First-principles data

| formula | space group | case | functional | remark | highest optical phonon frequency at Γ [1/cm] | experiment |
|---|---|---|---|---|---|---|
| SnHfS$_2$Se$_2$ | Cm, #8 | -4.5% strain applied along the [001] axis | r2SCAN+D3(BJ) | without LO-TO splitting | 329 | - |
| anti-CdI2-type Ti2O | P-3m1 | +1% uniaxial strain along [1-100] | DFT-PBEsol | without LO-TO splitting | 502 | - |
| AuV$_8$ | I4/mmm, #139 | - | DFT-PBEsol | without LO-TO splitting | 342 | - |
| Ni$_2$FeTe$_4$ | C2/m, #12 | +2% (001) biaxial strain | CHGNet 0.3.0 (machine-learned potential) | without LO-TO splitting | 189 | - |
| Al2C | P63/mmc | - | DFT (LDA) | without LO-TO splitting | 669 | - |
| Hf2PtSe6 | P-3m1 | on the lattice of Hf2PtS6 | optB88-vdW | without LO-TO splitting | 255 | - |
| LiScSe$_2$ | P$\bar{3}$m1, #164 | - | DFT-PBEsol | without LO-TO splitting | 373 | - |
| AgCuBeGeS$_4$ | I$\bar{4}$, #82 | - | PET-MAD-S 1.6 (machine-learned potential) | without LO-TO splitting | 547 | - |
| Na$_2$H$_6$GeO$_6$ | R$\bar{3}$, #148 | - | DFT-PBEsol | without LO-TO splitting | 3188 | - |
| FeScBa$_2$O$_6$ | Fm$\bar{3}$m, #225 | - | SevenNet-0 (machine-learned potential) | not the ground state; without LO-TO splitting | 490 | - |
| Sn$_3$Ga$_3$Au$_2$CuZr$_3$ | P$\bar{1}$, #2 | -3% (010) biaxial strain | DFT-PBEsol | without LO-TO splitting | 243 | - |
| Pt5Mg | P4/mmm | on the lattice of Pt5Ag | HSE12 | without LO-TO splitting | 289 | - |
| WCaRaBaO$_6$ | F$\bar{4}$3m, #216 | - | PET-MAD-S 1.6 (machine-learned potential) | without LO-TO splitting | 787 | - |
| RuSrBa$_2$S$_6$ | I4/m, #87 | - | SevenNet-l3i5 (machine-learned potential) | without LO-TO splitting | 343 | - |
| Sn$_2$TiC$_3$ | P6$_3$mc, #186 | - | DFT-r2SCAN | without LO-TO splitting | 747 | - |
| ordered Ba$_{0.8}$Sr$_{0.2}$O | I4/m, #87 | strained +3.38% in shear between [110] and [001] | DFT-r2SCAN | without LO-TO splitting | 309 | - |
| YTlTe$_2$ | R3m, #160 | - | DFT-PBEsol | without LO-TO splitting | 175 | - |
| MnCo2Sn3 | Cmmm | +2% biaxial strain in the (100) plane | DFT-PBEsol | without LO-TO splitting | 270 | - |
| Ga3As2Sb | P3m1 | - | DFT-r2SCAN | without LO-TO splitting | 259 | - |
| Cu$_2$Mg$_2$Ca$_3$As$_4$ | P$\bar{3}$m1, #164 | - | DFT-r2SCAN | without LO-TO splitting | 306 | - |
| Ba2BN2I | R-3m | - | DFT (LDA) | without LO-TO splitting | 1749 | - |
| AlGa$_5$PAs$_5$ | P3m1, #156 | - | DFT-PBEsol | without LO-TO splitting | 374 | - |
| Ag2Al2STeSe2 | C2 | under biaxial strain of +1% in the (001) plane | DFT-PBEsol | without LO-TO splitting | 397 | - |
| Sr$_3$STe$_2$ | I4/mmm, #139 | - | DFT-r2SCAN | without LO-TO splitting | 212 | - |
| Pb$_2$Cd$_2$SSe$_3$ | P3m1, #156 | - | HSE12 | without LO-TO splitting | 216 | - |
| IrLiK$_2$H$_6$ | P$\bar{3}$m1, #164 | - | PBEsol0+SOC | without LO-TO splitting | 2030 | - |
| MoTiSiGe3 | C2 | -0.75% biaxial strain in the (010) plane | PET-MAD-S 1.6 (machine-learned potential) | without LO-TO splitting | 349 | - |
| BaFr$_2$Cl$_4$ | I4/mmm, #139 | cell parameters taken from Fr$_2$PbCl$_4$ | PET-MAD-S 1.6 (machine-learned potential) | without LO-TO splitting | 314 | - |
| ZnAgSr$_2$ | P4/mmm, #123 | - | MACE-MPA-0 (machine-learned potential) | without LO-TO splitting | 102 | - |
| Al$_2$In$_3$SbAs$_4$ | R3m, #160 | - | PET-MAD-S 1.6 (machine-learned potential) | without LO-TO splitting | 366 | - |
| AlPd$_2$Fe$_2$ | R$\bar{3}$m, #166 | - | EAM (force field) | without LO-TO splitting | 309 | - |
| delafossite CuLaO$_2$ | - | +2.4% (0001) biaxial strain | PET-OMAD-S (machine-learned potential) | without LO-TO splitting | 627 | unstrained CuLaO2 (3-layer polytype, R-3m): highest zone-centre phonon = 652 cm⁻¹ (powder, Raman) |